Simulation summary

compound; space group; system; method; remark; result; observed
AgCu5Al6; Pmmm; -; PBEsol; -; formation energy per atom -0.14 eV/atom; -
ordered ReS0.25Se0.25Te1.5; P3m1; -; rSCAN; doubtful; magnetic moment per atom 0.29 μ_B/atom; -
AlIn2GaO6; R3; -4.5% biaxial strain in the (0001) plane, other dimensions held; PBE+D3(BJ); -; "total energy per atom referenced to zero strain 77.66 meV atom⁻¹; average in-plane stress (tensile positive) -27.02 GPa"; -
CoFePt2Ni4; Pmmm; -; SCAN; -; "N(E) within ~0.2 eV of E_F 0.770 states/eV per atom; spin polarisation in the vicinity of the Fermi level -61.23 %; maximum spin magnetic moment on a single atom 3.248 μ_B"; -
AlGaZnSe4; I-4; -; r²SCAN; -; formation energy per atom -0.88 eV/atom; -
manganosite (manganese(II) oxide); -; -; PBE; "not the ground state; without LO-TO splitting"; ω_max(Γ) 267 cm⁻¹; highest zone-centre phonon 293.6 cm⁻¹ (rhombohedrally distorted rock salt, type-II antiferromagnetic, single crystal, 4.3 K, inelastic neutron scattering)
Zn3CuO4; P3m1; -; PBE; -; "density ρ 5.481 g/cm³; average nearest-neighbor distance ⟨d_NN⟩ 1.987 Å; lattice parameter along the a axis 3.269 Å; unit-cell parameter c 10.59 Å; mean bond length between the Cu site and its 4 nearest neighbours 1.992 Å"; -
TiSSe; P-3m1; -2% [1-100] uniaxial strain; GFN1-xTB (tight binding); doubtful: it relaxed to a cell whose proportions differ from the given one's by over 8%; V/N 18.0 Å^3/atom; -
VBaSe3; P63/mmc; ferromagnetic configuration; PBEsol; -; V/N 23.9 Å^3/atom; VBaSe3 (P63/mmc): volume 24.87 Å³/atom (diffraction)
PbSnMgBr6; P312; pressurized to 4 GPa; PBEsol; -; "lattice parameter along the a axis 6.899 Å; unit-cell parameter c 6.162 Å; density ρ 5.423 g/cm³; average nearest-neighbor distance ⟨d_NN⟩ 2.671 Å; shortest center-to-vertex distance in the Pb coordination polyhedron 2.928 Å; distance from Pb to its farthest first-shell neighbor 2.928 Å"; -
In3Au3Co2; P3m1; +3% [0001] uniaxial strain; LDA; -; "N(E) within ~0.2 eV of E_F 0.538 states/eV per atom; spin polarisation in the vicinity of the Fermi level -18.04 %; maximum spin magnetic moment on a single atom 1.513 μ_B; applied uniaxial stress (σ > 0 for tension) 0.273 GPa"; -
ordered TiSi0.75Ge0.25; P2/m; -; PBEsol; -; "shortest center-to-vertex distance in the Ge coordination polyhedron 2.646 Å; distance from Ge to its farthest first-shell neighbor 2.968 Å"; -
ordered Cd0.5Hg0.5Te; P3m1; -; LDA; -; theoretical energy band gap 0.21 eV; -
HfTaNb2N4; P2/m; -; RPBE; -; N(E) within ~0.2 eV of E_F 0.397 states/eV per atom; -
W2Mo2STe7; Pm; -; rev-vdW-DF2; -; "shortest center-to-vertex distance in the S coordination polyhedron 2.408 Å; distance from S to its farthest first-shell neighbor 2.457 Å"; -
CuInO2 (copper indium oxide); P4mm; -; SevenNet-l3i5 (machine-learned potential); -; V/N 13.9 Å^3/atom; CuInO2 (R-3m): volume 13.60 Å³/atom (diffraction)